{"formula": "zinc blende GeSi", "sg": "#216", "xc": "G0W0 from r2SCAN (with r2SCAN's spin-orbit coupling added)", "computed Eg^dir (G0W0+SOC) [eV]": 2.56, "computed difference between the direct and fundamental band gaps (G0W0+SOC) [eV]": 1.36}
{"formula": "Sb4Te3S3", "sg": "R3m", "xc": "r2SCAN+D4", "computed band gap [eV]": 0.3}
{"formula": "Sr2In2SnS7", "sg": "#11", "xc": "r2SCAN+rVV10", "formation enthalpy [eV atom⁻¹]": -1.3}
{"formula": "MgAg3In3(0001) surface", "sg": "#160", "xc": "DFT-r2SCAN", "E_surf [J m-2]": 0.5}
{"formula": "Y2Pd7Al12", "sg": "#174", "xc": "DFT-r2SCAN", "ωp,min over all directions [eV]": 2.08, "ωp (maximum over directions) [eV]": 5.22, "plasma energy along the a direction [eV]": 2.08, "plasma frequency along the b axis [eV]": 2.08, "plasma energy along the c direction [eV]": 5.22, "root-mean-square band velocity at EF [10⁵ m/s]": 6.15}
{"formula": "Sr2Hf3O8", "sg": "#12", "xc": "DFT-r2SCAN", "high-frequency dielectric constant": 3.53, "lowest Γ-point optical vibrational wavenumber [cm^-1]": 89, "frequency of the highest optical mode at the Γ point (LO–TO splitting included) [cm^-1]": 662}
{"formula": "Tl5Hg2Te5", "sg": "#12", "xc": "r2SCAN+rVV10", "bulk modulus K [GPa]": 27}
{"formula": "YGe2", "sg": "#65", "xc": "DFT-r2SCAN", "density [g/cm3]": 6.07, "formation energy ΔEcp relative to the most competing phases [meV atom⁻¹]": 75, "energy of cohesion [eV atom⁻¹]": 4.57, "total density of states (TDOS) at EF [per eV per atom]": 0.28}
{"formula": "Gd2Ni2O5", "sg": "#9", "case": "temperature: 300", "xc": "r2SCAN+U", "remark": "without scattering by spins", "largest eigenvalue of κ_lat (r2SCAN+U, phonon BTE, T = 300 K) [W/m-K]": 4.69, "orientation-averaged κph at room temperature with all elements monoisotopic (Boltzmann transport, r2SCAN with a Hubbard U correction) [W/m-K]": 4.38, "a-axis lattice thermal conductivity κ_lat at room temperature (r2SCAN+U, phonon BTE) [W/m-K]": 4.66, "r2SCAN+U phonon thermal conductivity in the b direction at room temperature from the Boltzmann transport equation [W/m-K]": 4.19, "κph ∥ c (300 K, BTE, r2SCAN with Hubbard U) [W/m-K]": 4.20}
{"formula": "chalcopyrite MgSnAs2", "sg": "#122", "xc": "DFT-r2SCAN", "magnetic moment per atom [μB/atom]": 0.0}
{"formula": "AgHg2AlSe4", "sg": "#121", "xc": "DD-r2SCANH with spin-orbit coupling", "minimum direct energy gap less the fundamental gap with the dielectric-dependent hybrid DD-r²SCANH [eV]": 0.00}
{"formula": "Bi2In2Te5", "sg": "#164", "xc": "DFT-r2SCAN", "ratio of the second-largest to the largest principal plasma energy": 1, "solar-weighted absorptance of a planar surface [%]": 39, "luminous transmittance in daylight (10 nm film) [%]": 14, "quasi-static Q_LSPR (−ε1/ε2) at 633 nm": 0.00, "reflectivity at 633 nm [%]": 59, "reflectivity difference ΔR between polarisations at λ = 633 nm [points]": 0}
{"formula": "jadeite (NaAlSi2O6)", "sg": "C2/c", "xc": "DFT-r2SCAN", "bulk modulus K [GPa]": 139, "experiment": "bulk modulus 125 GPa (jadeite, powder, K0' = 5, high-pressure X-ray diffraction)"}
{"formula": "YWN2(01-1) surface", "sg": "#2", "xc": "DFT-r2SCAN", "ionisation energy [eV]": 2.2}
{"formula": "CaGe2", "sg": "P63mc", "case": "(10-10) surface", "xc": "DFT-r2SCAN", "work function [eV]": 3.8}
{"formula": "Y2NiMnO6", "sg": "P21/c", "xc": "DFT-r2SCAN", "maximum local moment m_max [μ_B]": 2.60, "saturation magnetisation μ_0M_s [T]": 0.54, "experiment": "ordered moment 3.12 μB (for Mn, 10 K, neutron powder diffraction), saturation moment per atom 0.485 μB (polycrystal, magnetisation at 5 K and 5 T)"}
{"formula": "Mn4Fe3Al", "sg": "Immm", "case": "(010) surface", "xc": "DFT-r2SCAN", "E_surf [J m-2]": 2.1}
{"formula": "LaYO2(O2)", "sg": "#11", "xc": "r2SCAN0", "magnetic moment per atom [μB/atom]": 0.0}
{"formula": "HgCd7Te8", "sg": "#216", "xc": "Boltzmann equation in r2SCAN+rVV10", "lattice thermal conductivity anisotropy ratio κ_max/κ_min at room temperature (BTE, r2SCAN)": 1.00, "lattice contribution to the thermal conductivity along the least conducting axis at room temperature, calculated by solving the BTE with the r²SCAN functional [W/m-K]": 1.79, "mean ratio of phonon line width to phonon frequency at room temperature (DFT-BTE, r2SCAN) [%]": 3.42, "directionally averaged lattice thermal conductivity κL at room temperature from the r2SCAN phonon BTE [W/m-K]": 1.79}
{"formula": "Sr7Au5", "sg": "#12", "xc": "r2SCAN+rVV10, from the Fermi surface", "mean plasma energy ħω_p [eV]": 2.43}
{"formula": "calcium azide", "sg": "#70", "xc": "r2SCANh", "computed lowest direct bandgap [eV]": 4.68, "density [g/cm3]": 2.24, "formation energy ΔEcp relative to the most competing phases [meV atom⁻¹]": 106, "experiment": "density 2.2 g/cm³"}
{"formula": "α-sodium aluminum fluoride", "xc": "DFT-r2SCAN", "modulus of elasticity in shear [GPa]": 32, "Young's modulus (Y) [GPa]": 82, "experiment": "shear modulus 27 GPa (polycrystal, 99.5% dense, resonance frequency and static compression), Young's modulus 68 GPa (polycrystal, 99.5% dense, resonance frequency and static compression)"}
{"formula": "Ge2S3", "sg": "C2/m", "case": "temperature: 300", "xc": "r2SCAN+rVV10", "largest principal value of the lattice thermal conductivity tensor at room temperature from r²SCAN with van der Waals interactions [W/m-K]": 2.8, "lattice contribution to the thermal conductivity at room temperature (directional average, single isotope per element, r2SCAN + BTE) [W/m-K]": 1.96, "r2SCAN BTE 4ph share of heat-carrying phonon scattering at room temperature [%]": 24.1, "phonon mean-free-path at a normalised accumulated thermal conductivity of 0.5 at room temperature (Peierls–Boltzmann equation, r²SCAN) [nm]": 9.8, "r2SCAN-BTE κl ∥ a at room temperature [W/m-K]": 2.24, "component of the lattice thermal conductivity tensor along b at room temperature (DFT-r2SCAN, BTE) [W/m-K]": 2.82}
{"formula": "RbCuO2", "sg": "Cmcm", "xc": "DFT-r2SCAN", "high-frequency dielectric constant": 3.59, "lowest Γ-point optical vibrational wavenumber [cm^-1]": 73, "frequency of the highest optical mode at the Γ point (LO–TO splitting included) [cm^-1]": 705, "ω_min of the polar optical modes [cm^-1]": 73, "static birefringence": 1.044}
{"formula": "CaIr2P2", "sg": "P3221", "xc": "DFT-HSE06", "computed band gap [eV]": 0.8}
{"formula": "CuZn2GaTe4", "sg": "#121", "xc": "r2SCAN+rVV10", "bulk modulus K [GPa]": 55}
{"formula": "BiScS3", "sg": "#161", "xc": "DFT-r2SCAN", "V/N [Å³ per atom]": 24}
{"formula": "FeAl", "sg": "Pm-3m", "case": "no spin", "xc": "DFT-r2SCAN", "V/N [Å³ per atom]": 11, "experiment": "FeAl (Pm-3m): volume 12.32 Å³/atom (diffraction)"}
{"formula": "Cd2ZnSe3", "sg": "#9", "xc": "r2SCAN+rVV10", "magnetic moment per atom [μB/atom]": 0.0}
{"formula": "B2 FeRh", "sg": "Pm-3m", "xc": "time-dependent r2SCAN", "main peak position of the TDDFT energy-loss function [eV]": 27.7}
{"formula": "gadolinium tungstate", "sg": "#60", "xc": "r2SCAN+U", "modulus of elasticity in shear [GPa]": 15, "Young's modulus (Y) [GPa]": 40}
{"formula": "Mg2HgZnS4", "sg": "#121", "xc": "Meep, on r2SCAN with the gap of HSE06", "flat-lens zone efficiency at λ = 365 nm [%]": 38.3}